* CsKTe (space group P4/nmm): DFT-PBEsol elastic constant C13 10.76 GPa, elastic constant C33 23.00 GPa, elastic constant C44 5.42 GPa, Poisson's ratio (Hill average) 0.304, longitudinal speed of sound in a polycrystal 2.425 km/s, transverse speed of sound in a polycrystal 1.286 km/s
* ZrSe3 (space group P21/m), +1.5% biaxial strain in the (001) plane: GFN1-xTB (tight binding) theoretical smallest direct gap 0.548 eV
* HfAgZn (space group No. 129): DFT-r2SCAN resistivity from phonons at 300 K (in the basal plane) 25.81 μΩ cm, resistivity from phonons at 300 K (along c) 26.59 μΩ cm, electron-phonon coupling constant λ 0.448, electrons' mean free path at 300 K 5.710 nm
* In2AlGa3As4Sb2 (space group No. 8): DFT (LDA) energy of mixing from InGa2As2Sb and InAl2As2Sb in the Cm structure 7.651 meV/atom
* Sr2Pb (space group No. 225): DFT-r2SCAN hole mass (harmonic mean over directions) 0.542 m_e, shear modulus (Hill average) 16.67 GPa, Young's modulus (Hill average) 40.98 GPa, elastic constant C11 54.48 GPa, elastic constant C12 10.59 GPa
* zirconium(IV) nitride (space group No. 166), +1.6% (0001) biaxial strain, out-of-plane dimension fixed: TASK theoretical smallest direct gap 1.831 eV [experiment: unstrained Zr3N4 (cubic (c-Zr3N4), I-43d): band gap = 1.6 eV]
* CsKSn2O3 (space group C2): DFT-r2SCAN lattice constant a 12.37 Å, lattice constant b 8.769 Å, lattice constant c 8.738 Å, density 4.515 g/cm³, mean distance to the nearest neighbour 2.329 Å, β of the conventional cell 134.8 °
* MgPb4Te4Se (space group No. 12): DFT (LDA) mean electron mass 0.16 electron masses
* beryllium oxide (space group No. 136), +2% (110) biaxial strain, out-of-plane dimension fixed: r²SCAN+rVV10 theoretical smallest direct gap 7.648 eV [experiment: unstrained BeO (wurtzite, P63mc): band gap = 10.6 eV]
* BaVNiP2 (space group I-4m2), -0.8% biaxial strain in the (110) plane: DFT-PBEsol volume 18.4 Å³ per atom
* ordered In0.2Ga0.6Al0.2P (space group No. 160): SevenNet-l3i5 (machine-learned potential) energy of formation -0.41 eV per atom
* ZrMo2C (space group No. 194): r²SCAN+SOC volume 15.0 Å³ per atom
* In6P2AsSb3 (space group No. 156): DFT-r2SCAN volume 30.8 Å³ per atom
* Hf3TiCN3 (space group No. 71): PET-MAD-S 1.6 (machine-learned potential) energy of formation -1.76 eV per atom
* Pd3Zn2Al (space group Cmmm), on the lattice of Cu3Zn2Al: DFT-HSE06 theoretical band gap 0.00 eV
* ordered Al0.75In0.25Se (space group No. 221), under uniaxial strain of +1.6% in the [110] direction: DFT (LDA) (remark: doubtful) density of states within about 0.2 eV of the Fermi level 0.493 states/eV per atom